Simulation summary

Compound; Symmetry; System; Method; Remark; Result; experiment
K2Ti5O8N2; C2/m; -; hybrid DFT (HSE06); -; calculated minimum vertical gap between the valence and conduction bands 3.04 eV; -
Ba2MgO3; Cmc21; -; DFT (r2SCAN); -; calculated minimum vertical gap between the valence and conduction bands 3.63 eV; -
calcite-type SrCO3; R-3c; -; hybrid DFT (HSE06); -; calculated minimum vertical gap between the valence and conduction bands 6.69 eV; -
NaNO3; Cmcm; -; hybrid DFT (HSE06); -; calculated minimum vertical gap between the valence and conduction bands 5.16 eV; -
PbPtCl6; R-3; -; r2SCAN+rVV10; -; calculated minimum vertical gap between the valence and conduction bands 1.80 eV; -
InCl3; R-3c; -; r2SCAN+rVV10; -; calculated minimum vertical gap between the valence and conduction bands 2.67 eV; -
Lu2AsO2; Ibam; -; hybrid DFT (HSE06); -; calculated minimum vertical gap between the valence and conduction bands 1.66 eV; -
Cs2FeCl5; P4/mmm; -; r2SCAN+rVV10; -; calculated minimum vertical gap between the valence and conduction bands 1.40 eV; -
Cs3BO3; P-1; without spin polarization; DFT (PBE); -; calculated minimum vertical gap between the valence and conduction bands 1.78 eV; -
Na2MgRuH6; Fm-3m; -; hybrid DFT (HSE06); -; calculated minimum vertical gap between the valence and conduction bands 2.71 eV; -
Nd2FeO5; C2; -; r2SCAN+U; 4f levels left out; calculated minimum vertical gap between the valence and conduction bands 0.62 eV; -
zircon-type ScVO4; -; -; DFT (PBE); -; calculated minimum vertical gap between the valence and conduction bands 2.58 eV; optical gap 3.49 eV (77 K, lowest band of the luminescence excitation spectrum)
La3BiO2S4; P4/nmm; -; r2SCANh; -; "calculated minimum vertical gap between the valence and conduction bands 1.13 eV; crystal density 5.52 g/cm³; signed distance to the hull of all other phases (positive above) 58 meV/atom"; -
Mn2TiO5; P-1; -; r2SCAN+U; -; calculated minimum vertical gap between the valence and conduction bands 0.98 eV; -
LiMoS2; P-1; -; DFT (r2SCAN); -; calculated minimum vertical gap between the valence and conduction bands 1.19 eV; -
Ra2BaUO6; P21/c; -; hybrid DFT (HSE06); -; calculated minimum vertical gap between the valence and conduction bands 4.06 eV; -
CaZn2N2; P-3m1; -; hybrid DFT (HSE06); -; calculated minimum vertical gap between the valence and conduction bands 1.95 eV; band gap 1.92 eV (trigonal, isostructural to CaMg2N2, ceramic, 300 K, photoluminescence)
TbNbO4; Cmcm; -; hybrid DFT (HSE06); 4f levels left out; calculated minimum vertical gap between the valence and conduction bands 5.95 eV; -
TiVMo2O6; R3; -; r2SCAN+U+rVV10; -; calculated minimum vertical gap between the valence and conduction bands 1.30 eV; -
BaInPbH; P3m1; -; hybrid DFT (HSE06); -; "calculated minimum vertical gap between the valence and conduction bands 0.16 eV; crystal density 6.95 g/cm³; signed distance to the hull of all other phases (positive above) 1 meV/atom"; -
ZnMn2O4; I41/a; -; DFT (PBE); -; calculated minimum vertical gap between the valence and conduction bands 0.52 eV; ZnMn2O4 (spinel, I41/amd): band gap 1.7 eV (p-type)
MnU2O2Te2; P-4m2; -; DFT (r2SCAN); -; calculated minimum vertical gap between the valence and conduction bands 0.39 eV; -
CoFe3O6; Cm; -; r2SCAN+U; -; calculated minimum vertical gap between the valence and conduction bands 1.36 eV; -
K3Li(NO3)4; R3; -; r2SCANh; -; "calculated minimum vertical gap between the valence and conduction bands 4.89 eV; crystal density 1.96 g/cm³; signed distance to the hull of all other phases (positive above) 36 meV/atom"; -
K2Se3; Pnma; -; hybrid DFT (HSE06); -; "calculated minimum vertical gap between the valence and conduction bands 1.77 eV; crystal density 3.29 g/cm³"; K2Se3 (Cmc21): density 3.31 g/cm³ (directly measured, not X-ray density)
NaBF4; Pmn21; -; hybrid DFT (HSE06); -; calculated minimum vertical gap between the valence and conduction bands 10.64 eV; -
arsenopyrite-type RuAsS; -; -; hybrid DFT (HSE06); -; calculated minimum vertical gap between the valence and conduction bands 1.95 eV; -
GaAl2P3; Cmc21; -; r2SCANh; -; "calculated minimum vertical gap between the valence and conduction bands 2.95 eV; crystal density 2.94 g/cm³; signed distance to the hull of all other phases (positive above) 10 meV/atom"; -
NbV3O6; R3; -; r2SCAN+U; -; calculated minimum vertical gap between the valence and conduction bands 0.46 eV; -
Li2ZnO2; P3221; -; hybrid DFT (HSE06); -; calculated minimum vertical gap between the valence and conduction bands 4.40 eV; -
Cs4Sn3I2Br10; Cm; without spin polarization; r2SCAN+rVV10; -; calculated minimum vertical gap between the valence and conduction bands 0.74 eV; -
murdochite-type Mg6MnO8; -; -; DFT (r2SCAN); -; calculated minimum vertical gap between the valence and conduction bands 3.47 eV; -